RuPd8 [I4/mmm] by PET-OMat-S (machine-learned potential) -> volume 15.1 Å³ per atom
Ga4Ca3Si2 [C2/m, No. 12], ε_[100] = +2%, uniaxial by r2SCAN -> density of states within about 0.2 eV of the Fermi level 0.262 states/eV per atom, energy relative to the unstrained cell 2.130 meV/atom, uniaxial stress, positive in tension 1.635 GPa
Al2Fe3Ti [P4/mmm, No. 123], (001) in-plane biaxial strain of -3.6% by AM05 -> calculated band gap 0.00 eV
MoZr3C4 [I4/mmm, No. 139] by MS1 -> volume 12.2 Å³ per atom
HgTa8 [I4/mmm, No. 139] by PET-OMAD-S (machine-learned potential) (remark: without LO-TO splitting) -> highest zone-center phonon frequency 162 cm⁻¹
SnHg4Se5 [R-3m, No. 166] by PBEsol -> formation energy -0.20 eV per atom
Pb3SiO [Pm-3m] by LDA -> formation energy -0.12 eV per atom
LiSc2BiO6 [R3], -2.25% biaxial strain in the (0001) plane, other dimensions held by r²SCAN+rVV10+SOC -> energy relative to the unstrained cell 13.01 meV/atom, mean in-plane stress, positive in tension -8.232 GPa
W5Ti3 [Im-3m, No. 229] by r²SCAN+D3(BJ)-ATM -> volume 15.7 Å³ per atom
vacancy-ordered double perovskite Cs2TeBr6 [Fm-3m, No. 225], ε_[001] = +0.75%, uniaxial by AM05 -> calculated band gap 2.19 eV [expt.: unstrained Cs2TeBr6 (Fm-3m): optical gap = 2.68 eV (powder, UV-visible absorption)]
Ga2Pt2ScMg [P-3m1, No. 164] by RPA@r²SCAN -> formation energy -0.89 eV per atom
NiNbGe [P4/nmm, No. 129] by MACE-MPA-0 (machine-learned potential) (remark: without LO-TO splitting) -> highest zone-center phonon frequency 285 cm⁻¹